| Formula | Symmetry | Case | lab value | Method | Atomic volume [Å^3/atom] |
|---|---|---|---|---|---|
| α-germanium(II) telluride | R3m | - | GeTe (Fm-3m): volume = 27.16 Å³/atom (diffraction) | optB88-vdW | 28.4 |
| tetragonal Zn2Sb | P4/nmm | - | - | PBE | 21.0 |
| tetragonal AlB3N4 | P-4m2 | +3% biaxial strain in the (110) plane | - | PET-OMat-S (machine-learned potential) | 7.3 |
| rhombohedral PbBrI | R3m | - | - | optB88-vdW | 40.4 |
| Co2Ni3Si10 | I4/mmm | at 6 GPa | - | PBEsol | 12.3 |
| cubic In (indium metal) | Pm-3m | - | In (I4/mmm): volume = 25.49 Å³/atom (diffraction) | LDA+SOC | 26.3 |
| LiNbO3-type lithium metatantalate | - | - | volume = 10.56 Å³/atom (diffraction) | SevenNet-0 (machine-learned potential) | 10.9 |
| α-titanium | - | - | volume = 17.66 Å³/atom (diffraction) | LDA | 16.1 |